First-principles data

With HSE06, on the structure from r2SCAN+U, we obtain for HfMoO<sub>4</sub> (Cmmm, orthorhombic) a high-frequency dielectric constant ε<sub>∞</sub> of 5.33.

Calculations on Ti2SnO6 (P-31m) with r2SCAN yield a high-frequency dielectric constant ε<sub>∞</sub> of 5.65, a lowest zone-center optical phonon frequency of -28 cm⁻¹ and a highest Γ-point phonon frequency including LO–TO splitting of 769 cm⁻¹.

Calculations on orthorhombic SnWO<sub>4</sub> with r2SCAN yield a high-frequency dielectric constant ε<sub>∞</sub> of 6.39, a frequency of the lowest-lying optical mode of -11 cm⁻¹ and a highest Γ-point phonon frequency including LO–TO splitting of 974 cm⁻¹.

With HSE06, we obtain for W<sub>3</sub>As<sub>2</sub>O<sub>12</sub> (P2<sub>1</sub>/c, monoclinic) a high-frequency dielectric constant ε<sub>∞</sub> of 3.51, a lowest zone-center optical phonon frequency of 32 cm⁻¹ and a highest Γ-point phonon frequency including LO–TO splitting of 1056 cm⁻¹.

With r2SCAN, we obtain for Na2Pt(OH)6 (P-3) a high-frequency dielectric constant ε<sub>∞</sub> of 3.02.

Calculations on Tl<sub>3</sub>TaO<sub>4</sub> (Imm2, orthorhombic) with r2SCANh yield a high-frequency dielectric constant ε<sub>∞</sub> of 4.44, a lowest zone-center optical phonon frequency of 20 cm⁻¹ and a highest Γ-point phonon frequency including LO–TO splitting of 865 cm⁻¹.

With PBE0, we obtain for orthorhombic CaZrO<sub>3</sub> (Pnma, orthorhombic) a high-frequency dielectric constant ε<sub>∞</sub> of 3.99, a lowest zone-center optical phonon frequency of 89 cm⁻¹, a highest Γ-point phonon frequency including LO–TO splitting of 783 cm⁻¹ and an average frequency of the IR-active modes of 133 cm⁻¹.

Calculations on Ba<sub>3</sub>V<sub>2</sub>O<sub>8</sub> (R-3m, rhombohedral) with r2SCANh yield a high-frequency dielectric constant ε<sub>∞</sub> of 3.55, a lowest zone-center optical phonon frequency of 43 cm⁻¹ and a highest Γ-point phonon frequency including LO–TO splitting of 953 cm⁻¹.

Calculations on AgGaSiO<sub>4</sub> (R3c, rhombohedral) with r2SCAN yield a high-frequency dielectric constant ε<sub>∞</sub> of 2.40, a lowest zone-center optical phonon frequency of 29 cm⁻¹, a highest Γ-point phonon frequency including LO–TO splitting of 1090 cm⁻¹ and an average frequency of the IR-active modes of 177 cm⁻¹.

With HSEsol, we obtain for Ca<sub>2</sub>PdH<sub>4</sub> (Pnma, orthorhombic) a high-frequency dielectric constant ε<sub>∞</sub> of 5.98, a lowest zone-center optical phonon frequency of 73 cm⁻¹ and a highest Γ-point phonon frequency including LO–TO splitting of 1633 cm⁻¹.

With HSE06, on the structure from r2SCAN, we obtain for SrIrO<sub>4</sub> (C2/c, monoclinic) a high-frequency dielectric constant ε<sub>∞</sub> of 4.96.

With r2SCAN, we obtain for Mg<sub>3</sub>ZnO<sub>4</sub> (Pm-3m, cubic) a high-frequency dielectric constant ε<sub>∞</sub> of 3.43, a lowest zone-center optical phonon frequency of 190 cm⁻¹ and a highest Γ-point phonon frequency including LO–TO splitting of 678 cm⁻¹.

With r2SCANh, we obtain for K<sub>2</sub>W<sub>2</sub>O<sub>7</sub> (P2<sub>1</sub>/c, monoclinic) a high-frequency dielectric constant ε<sub>∞</sub> of 3.63, a lowest zone-center optical phonon frequency of 26 cm⁻¹ and a highest Γ-point phonon frequency including LO–TO splitting of 947 cm⁻¹.

With r2SCANh, we obtain for Li<sub>4</sub>Ta<sub>3</sub>NbO<sub>12</sub> (R3, rhombohedral) a high-frequency dielectric constant ε<sub>∞</sub> of 4.46, a lowest zone-center optical phonon frequency of 122 cm⁻¹ and a highest Γ-point phonon frequency including LO–TO splitting of 927 cm⁻¹.

Calculations on NaCeMo<sub>2</sub>O<sub>8</sub> (I-4, tetragonal) with HSE06, on the structure from r2SCAN+U yield a high-frequency dielectric constant ε<sub>∞</sub> of 3.75.

With r2SCANh, we obtain for La4Bi2O9 (P1) a high-frequency dielectric constant ε<sub>∞</sub> of 3.89, a lowest zone-center optical phonon frequency of 50 cm⁻¹ and a highest Γ-point phonon frequency including LO–TO splitting of 619 cm⁻¹.

With HSE06, on the structure from r2SCAN+U, we obtain for NaGaVO4 (P2/c) a high-frequency dielectric constant ε<sub>∞</sub> of 3.68.

Calculations on BaMg<sub>3</sub>TiN<sub>4</sub> (Cm, monoclinic) with r2SCANh yield a high-frequency dielectric constant ε<sub>∞</sub> of 5.56, a lowest zone-center optical phonon frequency of 90 cm⁻¹ and a highest Γ-point phonon frequency including LO–TO splitting of 801 cm⁻¹.

With r2SCAN, we obtain for Ba5Mo2N7 (P-1) a high-frequency dielectric constant ε<sub>∞</sub> of 5.91, a lowest zone-center optical phonon frequency of 56 cm⁻¹, a highest Γ-point phonon frequency including LO–TO splitting of 842 cm⁻¹, a lowest polar phonon frequency of 60 cm⁻¹ and a static birefringence of 0.651.

Calculations on Lu3CuO6 (P-1) with r2SCAN+U yield a high-frequency dielectric constant ε<sub>∞</sub> of 6.07, a lowest zone-center optical phonon frequency of 82 cm⁻¹, a highest Γ-point phonon frequency including LO–TO splitting of 657 cm⁻¹, a lowest polar phonon frequency of 82 cm⁻¹ and a static birefringence of 1.169.

With r2SCAN, we obtain for Sr3Si9B36C (R3m) a high-frequency dielectric constant ε<sub>∞</sub> of 8.72, a lowest zone-center optical phonon frequency of 138 cm⁻¹, a highest Γ-point phonon frequency including LO–TO splitting of 1026 cm⁻¹ and an average frequency of the IR-active modes of 217 cm⁻¹.

With r2SCAN, we obtain for Mg<sub>3</sub>Ge<sub>9</sub>B<sub>36</sub>C (R3m, rhombohedral) a high-frequency dielectric constant ε<sub>∞</sub> of 9.13, a lowest zone-center optical phonon frequency of 80 cm⁻¹, a highest Γ-point phonon frequency including LO–TO splitting of 1062 cm⁻¹ and an average frequency of the IR-active modes of 107 cm⁻¹.

With r2SCAN, we obtain for TaNbO<sub>2</sub>N<sub>2</sub> (C2/m, monoclinic) a high-frequency dielectric constant ε<sub>∞</sub> of 7.26, a lowest zone-center optical phonon frequency of 69 cm⁻¹, a highest Γ-point phonon frequency including LO–TO splitting of 1025 cm⁻¹ and an average frequency of the IR-active modes of 235 cm⁻¹.

With r2SCAN0, we obtain for YF<sub>3</sub> (P-3c1, trigonal) a high-frequency dielectric constant ε<sub>∞</sub> of 2.48, a lowest zone-center optical phonon frequency of 28 cm⁻¹ and a highest Γ-point phonon frequency including LO–TO splitting of 517 cm⁻¹. In the lab, YF3 (Pnma) shows an electronic permittivity of 2.397 (along b, 295 K, polarized infrared reflectance).